DFT results

We ran PET-OMAD-S (machine-learned potential) on Ti3C2As (P63/mmc) (-2% biaxial strain in the (10-10) plane) and found that its V/N is 11.6 Å^3/atom.
We ran hybrid DFT (HSE06) on CdZrF6 (P-31c) and found that its V/N is 17.3 Å^3/atom.
We ran DFT (PBEsol) on Ag12In3Sn (P4/mmm, #123) and found that its V/N is 17.9 Å^3/atom.
When Ge5SSe3Te (R3m) (R3m order with 7% unlike pairs) is calculated with DFT (r2SCAN), the V/N is 23.9 Å^3/atom.
We ran PET-OMAD-S (machine-learned potential) on ZrTi2Pd5 (I4/mmm) and found that its V/N is 15.8 Å^3/atom.
When Cu2SiTe3 (Cm) (Cm order) is calculated with PET-MAD-S 1.6 (machine-learned potential), the V/N is 26.2 Å^3/atom.
When Sc4Ir3 (R-3m, #166) (uniaxially strained by -0.5% along [11-20]) is calculated with DFT (r2SCAN), the V/N is 18.6 Å^3/atom.
We ran DFT (PBEsol) on PdRuSi2 (P4mm) and found that its V/N is 13.5 Å^3/atom.
When Cr7Ge (Pm-3, #200) is calculated with hybrid DFT (HSE06), the V/N is 11.4 Å^3/atom.
When IrCo2CuAl4 (R-3m, #166) is calculated with PET-OMat-S (machine-learned potential), the V/N is 12.6 Å^3/atom.
When TiNi5As (P4/mmm) is calculated with SevenNet-0 (machine-learned potential), the V/N is 12.4 Å^3/atom.
When Ti4RuCo4Ni (P4/mmm, #123) (biaxial ε_∥ = -0.75%, (001) plane) is calculated with DFT (PBEsol), the V/N is 12.3 Å^3/atom.
When HfPtS4 (P1, #1) is calculated with r2SCAN+D3(BJ), the V/N is 20.7 Å^3/atom.
We ran DFT (PBEsol) on Ni2GeO4 (nickel germanate) (Fd-3m, #227) (uniaxially strained by +3% along [110]) and found that its V/N is 9.9 Å^3/atom.
We ran OFR2 on hexagonal Ni3In (without spin polarization) and found that its V/N is 12.5 Å^3/atom.
When NbZn2Co (P4/mmm, #123) is calculated with hybrid DFT (HSE06), the V/N is 13.9 Å^3/atom.
We ran HSE06+D3(BJ) on HfZrTi2S4Se4 (C2/m, #12) and found that its V/N is 20.8 Å^3/atom.
When ZrCl2 (zirconium dichloride) (Fmm2, #42) is calculated with vdW-DF2, the V/N is 23.8 Å^3/atom. In the lab, ZrCl2 (R3m) shows a volume of 21.33 Å³/atom (diffraction).
When La4Co2ZnCd2 (Pm) (+1.5% biaxial strain in the (001) plane) is calculated with DFT (PBEsol), the V/N is 23.9 Å^3/atom.
We ran rev-vdW-DF2 on InC4S2F2 (P-1) and found that its V/N is 15.2 Å^3/atom.
We ran DFT (PBEsol) on Zn2Sb2O7 (C2/m, #12) and found that its V/N is 14.4 Å^3/atom.
When PdPtIn3 (P2/m, #10) is calculated with DFT (PBEsol), the V/N is 19.7 Å^3/atom.
When Sn3Ge2Si7 (P3m1, #156) (biaxial ε_∥ = -1%, (11-20) plane) is calculated with DFT (PBEsol), the V/N is 23.5 Å^3/atom.
We ran rSCAN on GeSi5 (C222, #21) (biaxial ε_∥ = +1.5%, (001) plane) and found that its V/N is 20.9 Å^3/atom.